Simulation summary

| formula | space group | case | measured | functional | remark | result |
|---|---|---|---|---|---|---|
| Mn<sub>6</sub>NiBi<sub>2</sub> | No. 189 | -3% (10-10) biaxial strain, out-of-plane dimension fixed | - | r2SCAN | - | net moment 0.05 μB per atom |
| tin disulfide (SnS<sub>2</sub>) | - | ultrathin sheet | - | LDA | - | ionization potential 6.88 eV |
| ZrSn<sub>2</sub>S<sub>6</sub> | No. 148 | - | - | HSE06+D3(BJ) | - | mean electron mass 0.49 electron masses |
| CH<sub>3</sub>Cl<sub>3</sub>Sn | No. 62 | - | volume 20.38 Å³/atom (293 K, diffraction) | MACE-MPA-0+D3(BJ) (machine-learned potential) | - | volume 20.9 Å³ per atom |
| Zr<sub>4</sub>WMn<sub>5</sub> | No. 123 | lattice fixed to that of Ti<sub>4</sub>WMn<sub>5</sub> | - | PBEsol | - | elastic constant C13 221.2 GPa; elastic constant C33 533.0 GPa; elastic constant C44 72.97 GPa; Poisson's ratio (Hill average) 0.359; longitudinal speed of sound in a polycrystal 6.596 km/s; transverse speed of sound in a polycrystal 3.095 km/s |
| Zn<sub>2</sub>Hg<sub>2</sub>SSe<sub>2</sub>Te | No. 38 | - | - | MACE-MPA-0 (machine-learned potential) | - | shear modulus (Hill average) 15.86 GPa; Young's modulus (Hill average) 42.43 GPa; Poisson's ratio (Hill average) 0.338; longitudinal speed of sound in a polycrystal 3.191 km/s; transverse speed of sound in a polycrystal 1.580 km/s; elastic Debye temperature 174.4 K |
| Co<sub>3</sub>PdNi<sub>4</sub> | No. 12 | -2% isotropic strain within the (100) plane | - | PBEsol | - | net moment 0.99 μB per atom |
| Li2CaAg2P2 | R-3m | - | - | PBEsol | - | energy of formation -0.64 eV per atom |
| LiCd<sub>2</sub>GaS<sub>4</sub> | No. 82 | +3% isotropic strain within the (001) plane | - | HSEsol | - | calculated smallest direct gap 2.644 eV |
| TiMnO3 | R3c | at 2.5 GPa | - | LDA+U | - | calculated band gap 2.13 eV |
| HgAlInS2Te2 | C2 | - | - | PBEsol | - | lowest optical phonon at the zone centre (negative if imaginary) 36.36 cm⁻¹ |
| LiNbRuGe | No. 216 | lattice fixed to that of LiNbRuSi | - | GAM | - | calculated smallest direct gap 1.329 eV |
| Ge<sub>2</sub>Bi<sub>2</sub>S<sub>5</sub> | - | ultrathin sheet | - | revTPSS | - | calculated smallest direct gap 0.811 eV |
| TaCo | No. 166 | - | - | HISS | doubtful: it relaxed to a cell whose proportions differ from the given one's by over 8% | calculated band gap 0.00 eV |
| tetraphosphorus nonasulfide (P<sub>4</sub>S<sub>9</sub>) | No. 14 | uniaxially strained by +2% along [100], zero transverse strain | - | r²SCAN+D3(BJ) | - | calculated band gap 2.87 eV |
| NiPt3O8 | P-3m1 | +2.25% biaxial strain in the (0001) plane | - | LDA+U | - | calculated band gap 0.60 eV |